{"compound": "BiSbSeTe2", "space_group": "P21/m", "method": "r2SCAN+D3(BJ)", "calculated smallest valence-to-conduction band gap at the same k-point [eV]": 0.368}
{"compound": "orthorhombic ordered Ga0.5Al0.5Sb", "space_group": "Pmc2_1", "system": "(010) surface, 15.2 Å film", "method": "PBE+D3(BJ)", "calculated smallest valence-to-conduction band gap at the same k-point [eV]": 0.760}
{"compound": "rhombohedral ordered In0.4Ga0.2Al0.4Sb", "space_group": "R3m", "system": "(11-20) surface, 4.5 Å film", "method": "PBE", "calculated smallest valence-to-conduction band gap at the same k-point [eV]": 1.340}
{"compound": "wurtzite MgTe", "system": "(10-10) surface, 12.0 Å film", "lab value": "bulk MgTe (β, wurtzite, P63mc): band gap = 3.49 eV (direct)", "method": "HSE06@PBE", "calculated smallest valence-to-conduction band gap at the same k-point [eV]": 3.186}
{"compound": "rhombohedral ordered AlSe0.5S0.5", "space_group": "R3m", "method": "HSE06@PBE", "calculated smallest valence-to-conduction band gap at the same k-point [eV]": 3.288}
{"compound": "monoclinic AlNbO4", "system": "(001) surface, 12.3 Å film", "method": "HSE06@PBE", "calculated smallest valence-to-conduction band gap at the same k-point [eV]": 5.441}
{"compound": "monoclinic ordered Mo0.5W0.5S2", "space_group": "C2/m", "lab value": "Mo0.5W0.5S2 (alloy, 2H, P63/mmc): smallest direct gap = 1.94 eV (80 K, reflectance spectroscopy)", "method": "PBE+D3(BJ)", "calculated smallest valence-to-conduction band gap at the same k-point [eV]": 1.556}
{"compound": "rutile TiO2", "lab value": "smallest direct gap = 3.2 eV (rutile)", "method": "r2SCAN", "calculated smallest valence-to-conduction band gap at the same k-point [eV]": 2.191}